DFT results

delta2-MoN (-1.2% uniaxial strain along [0001]) was studied in GGA-PBE, where its volume per atom equals 10.0 Å^3/atom. Experiment gives unstrained MoN (P63mc) a volume of 10.01 Å³/atom (diffraction).